Formula; Space group; System; Theory; Remark; Result; expt.
Zr3Ge4; Cmcm; -; r²SCAN; -; volume 18.8 A^3/atom; -
PdNbSe; P213; -; DFT-LDA; -; density of states N(E) averaged over approximately EF ± 0.4 eV 1.025 states/eV per atom; -
karrooite (MgTi2O5); -; biaxial ε∥ = +1.6%, (010) plane; r²SCAN; -; volume 11.6 A^3/atom; unstrained MgTi2O5 (Cmcm): volume 11.37 Å³/atom (diffraction)
hexagonal BN; -; ε_[1-100] = +1%, uniaxial; DFT-LDA; -; calculated Eg (direct) 3.396 eV; BN (hexagonal (layered), P63/mmc): smallest direct gap 6.42 eV (film, 300 K, photocurrent excitation spectroscopy)
Cu2HgSiSeTe3; Cm; -; N12; -; volume 26.2 A^3/atom; -
Zr2AgNi3In2; P-4m2; ε_[001] = +3%, uniaxial; r²SCAN+SOC; -; density of states N(E) averaged over approximately EF ± 0.2 eV 0.641 states/eV per atom; -
Ni6AlTe2; I4mm; -; revTPSS; doubtful: the average over energy may be far from the value at the Fermi level itself, and can even change the other way; density of states N(E) averaged over approximately EF ± 0.2 eV 0.618 states/eV per atom; -
Sr5PbTe6; P-31m; -; PET-MAD-S 1.6 (machine-learned potential); -; "elastic modulus C44 26.72 GPa; Poisson's ratio νH in the Hill approximation 0.256; polycrystalline longitudinal elastic wave velocity vl 3.509 km/s; speed of sound (shear waves, polycrystal) 2.009 km/s; Debye temperature from elastic constants 198.7 K"; -
Ba2FePbO6; Fm-3m; under 9 GPa pressure; HSE12s; not the ground state; calculated electronic band gap 0.00 eV; -
NiAu2InBi; P3m1; -; r²SCAN; -; enthalpy of formation 0.06 eV atom⁻¹; -
Ba2SiO4; P21/m; -; PBEsol+D3(BJ); -; calculated electronic band gap 4.40 eV; -
Hf2ZrN2; R3m; under 2.5 GPa pressure; r²SCAN; -; density of states N(E) averaged over approximately EF ± 0.2 eV 0.299 states/eV per atom; -
Na2SiS3; Cmc21; -; mBJ; doubtful; effective mass of electrons 1.37 m₀; -
CoAlF6; R-3; fixed IrAlF6 cell; optB88-vdW; -; "density of states N(E) averaged over approximately EF ± 0.2 eV 0.850 states/eV per atom; spin polarization near the Fermi level -100 %; maximum local spin moment 3.116 μ_B"; -
SeO3; Ama2; -; MN12-SX; -; calculated Eg (direct) 4.709 eV; -
Ta5Ti3; Im-3m; -; r²SCAN+D3(BJ)+SOC; -; volume 17.3 A^3/atom; -
Mo2Co; I4/mcm; ε_[110] = -2.25%, uniaxial; BEEF-vdW; -; density of states N(E) averaged over approximately EF ± 0.2 eV 1.139 states/eV per atom; -
ordered Mg0.5Hg0.25Zn0.25S; I-42m; shear strain of +2.25% between the [100] and [001] directions; GGA-PBEsol; -; "directionally averaged hole effective mass (harmonic mean) 0.469 m₀; total energy per atom referenced to zero strain 1.018 meV/atom; τ_shear 0.654 GPa"; -
La2CuO4; Cmce; -1.5% uniaxial strain along [010]; PET-MAD-S 1.6 (machine-learned potential); -; volume 13.5 A^3/atom; unstrained La2CuO4 (Cmce): volume 13.58 Å³/atom (diffraction)
FeNi9Cu2; P4/mmm; ε_[001] = -1.2%, uniaxial; EAM (force field); -; "total energy per atom referenced to zero strain 0.567 meV/atom; uniaxial stress (tension positive) -1.330 GPa"; -
ordered TaWS3.5Te0.5; P3m1; -; r²SCAN+D3(BJ); -; density of states N(E) averaged over approximately EF ± 0.4 eV 0.400 states/eV per atom; -
CuInS2; Aem2; -; GGA-PBEsol; doubtful: it relaxed to a cell whose proportions differ from the given one's by over 8%; volume 20.8 A^3/atom; CuInS2 (I-42d): volume 21.04 Å³/atom (diffraction)
Ru; -; -; HSE; -; "density of states N(E) averaged over approximately EF ± 0.2 eV 0.577 states/eV per atom; ΔE vs. FCC -160.4 meV/atom"; -
ScRh4Al3; R-3m; -; MACE-MPA-0 (machine-learned potential); without LO-TO splitting; highest optical phonon frequency at Γ 308 cm-1; -